Pb₃TiO₄ in No. 6; r2SCAN+U+rVV10; volume per atom 17.2 Å^3/atom
CaSc₂O₄ in No. 227; HSE06; theoretical lowest direct bandgap 5.80 eV
MnGa₂Cl₈ in No. 7; r2SCAN+U+rVV10; mass density 2.83 g/cm^3; ΔE vs. competing phases -22 meV per atom
Fe₂Rh₃Si in No. 129; r2SCAN+DMFT at 600 K with a fixed double counting; magnetic-ion share of the DMFT DOS at the gap edge where that share is smaller (0 if gapless or if a wide band sets the gap) 0.00 %; DMFT average long-lived local moment per Fe atom 2.75 μB
MnPt₂(103) surface in No. 123; r2SCAN; surface energy σ 1.72 J m⁻²
MnTeO₄ in No. 109; r2SCAN+U (remark: not an altermagnet); maximum spin polarization of the current over all directions 0.00 %; largest altermagnetic splitting between spin-up and spin-down bands 0.00 eV; mean altermagnetic spin-splitting energy ⟨ΔE⟩ 0.000 eV
Mn₂B₅(213̄0) surface in No. 194, no spin; r2SCAN; surface energy σ 3.29 J m⁻²
BaLaFeMoO₆ in No. 38, couplings: orders-hse06, transition: Néel, kelvin: 300; HSE06 fit to orders, Monte Carlo (remark: classical, and 596 K with the quantum factor); Néel temperature from HSE06 energy mapping 345 K
Ba₃WO₆(100) surface in No. 225; r2SCAN (remark: perhaps lowered by a distortion); surface energy σ 0.48 J m⁻²
In₂CrTe₄ in No. 164; r2SCAN+rVV10; mass density 5.70 g/cm^3; ΔE vs. competing phases 38 meV per atom; cohesive energy of the solid 3.12 eV atom⁻¹; total DOS at the Fermi energy 0.30 per eV per atom
Mo₂Be₁₇ in No. 166; r2SCAN; enthalpy of formation -0.14 eV atom⁻¹
KAuCl₄ in No. 63; HSE06; enthalpy of formation -0.98 eV atom⁻¹; vs measured: KAuCl4 (P21/c): formation enthalpy -609 kJ/mol, or -1.052 eV/atom (isoperibol solution calorimetry)